First-principles data

formula, space group, case, functional, remark, result, experiment
cadmium(II) selenide (CdSe), P3121, -, DFT (PBEsol), -, density of states N(E) averaged over approximately EF ± 0.2 eV 0.012 states/eV per atom, -
Y5N3O3, Pmm2, -, r2SCAN meta-GGA, -, formation energy per atom -2.5 eV atom⁻¹, -
VWIr10, Imm2, -, PET-OMat-S (machine-learned potential), without LO-TO splitting, highest optical phonon frequency at Γ 238 1/cm, -
GdSiO, C2/m, -, DFT (PBEsol), -, magnetization M 0.0 μ_B/atom, -
Fe3N, P-6m2, -, r2SCAN meta-GGA, -, density of states N(E) averaged over approximately EF ± 0.2 eV 0.787 states/eV per atom; Fermi velocity averaged over the Fermi surface 2.041 10⁵ m/s; DOS spin polarization near EF -71.83 %; maximum spin magnetic moment on a single atom 2.844 μ_B, "Fe3N (P6322): ordered moment = 2 μB (powder, for Fe, SQUID magnetometry)"
MgAg2MoSe4, I-4, -, HSE12s, not the ground state, magnetization M 0.2 μ_B/atom, -
BaSr3SeTe3, Amm2, -, GLLB-SC, -, theoretical energy gap 3.5 eV, -
CdHg5S2Se4, P1, -, mBJ, -, theoretical lowest direct bandgap 0.485 eV, -
Fe3Al2Si, P-3m1, "+2% biaxial strain parallel to (0001), zero out-of-plane strain", r2SCAN+SOC, doubtful, density of states N(E) averaged over approximately EF ± 0.2 eV 0.813 states/eV per atom; maximum spin magnetic moment on a single atom 0.933 μ_B; largest single-atom μ_orb (magnitude) 0.038 μ_B, -
MgMnF6, Fm-3m, ↑↑↓↓ spin order, HSE06 hybrid DFT, -, magnetization M 0.0 μ_B/atom, -
cubic trihafnium tetranitride, -, +1.2% axial strain in the [111] direction, GLLB-SC, -, theoretical energy gap 2.3 eV, "unstrained Hf3N4 (cubic Th3P4 type, I-43d): band gap = 1.8 eV (nearly direct; spectroscopy combined with theory, soft X-ray spectroscopy)"
B5AlN4P2, R3, ε_biax = +0.5% in the (0001) plane, AM05, -, mh* (harmonic average over directions) 0.834 m₀, -
BaLaFe2O5, P4/mmm, -, r2SCAN meta-GGA, -, density of states N(E) averaged over approximately EF ± 0.2 eV 0.229 states/eV per atom; DOS spin polarization near EF -69.43 %; maximum spin magnetic moment on a single atom 3.884 μ_B, -
MnFe2PdCo2, P4mm, -, HSEsol, -, theoretical energy gap 0.0 eV, -
Hg3GeO4, P1, ε_biax = +0.75% in the (100) plane, HSE06+D3(BJ), -, theoretical energy gap 2.8 eV, -
Nb8In, I4/mmm, -, DFT (PBEsol), -, density of states N(E) averaged over approximately EF ± 0.2 eV 1.048 states/eV per atom; shear modulus (VRH average) 42.40 GPa; E_Hill 117.5 GPa; C11 210.1 GPa; C12 166.1 GPa; C13 132.7 GPa, -
Fe6PtPd, Fm-3m, -, DFT (PBEsol), -, magnetization M 2.1 μ_B/atom, -
LaTa2Si2, I4/mmm, -, rMS-RPBEl, -, atomic volume 20 Å³/atom, -
C14H12O8S4, P-1, -, r2SCAN+D3(BJ), -, mh* (harmonic average over directions) 2.204 m₀, -
YIrAl6, P4/mmm, -, DFT-LDA, -, formation energy per atom -0.5 eV atom⁻¹, -
Mn2AgSnTe4, I-42m, -, DFT (PBEsol), -, formation energy per atom 0.0 eV atom⁻¹, -
AgSn2Sb, R-3m, -, MS0, -, density of states N(E) averaged over approximately EF ± 0.4 eV 0.452 states/eV per atom, -
CsRb3Gd4Te8, R-3m, -, TASK, -, magnetization M 1.8 μ_B/atom, -
Cd2HgBeTe4, Cm, -, SCAN+rVV10, doubtful: it includes the strain energy of another functional's geometry, formation energy per atom -0.3 eV atom⁻¹, -